Computed values

PBE run on Pb5S2Se2Te in I4mm, #107, I4mm-ordered, unlike-pair fraction 60% finished: cell volume per atom = 31 Å^3/atom
MACE-MPA-0 (machine-learned potential) run on Ti3Ir3Ge2Si in P3, #143 (remark: doubtful) finished: cell volume per atom = 15 Å^3/atom
PET-OMat-S (machine-learned potential) run on Zn2SSe in P3m1, #156, under uniaxial strain of -0.75% in the [11-20] direction finished: cell volume per atom = 22 Å^3/atom
GFN1-xTB (tight binding) run on wurtzite SiC, under uniaxial strain of -1.5% in the [11-20] direction finished: cell volume per atom = 11 Å^3/atom [experiment: unstrained SiC (P63mc): volume 10.34 Å³/atom (diffraction)]
PBE run on AgCuIn in P3m1 finished: cell volume per atom = 18 Å^3/atom
r2SCAN run on ZrWSi in P-62m, #189 finished: cell volume per atom = 17 Å^3/atom
PET-OMat-S+D3(BJ) (machine-learned potential) run on Mo2Se3Te in P3m1, +0.75% biaxial strain in the (0001) plane finished: cell volume per atom = 21 Å^3/atom
optB88-vdW run on SnPTe3 in C2/m, #12 finished: cell volume per atom = 35 Å^3/atom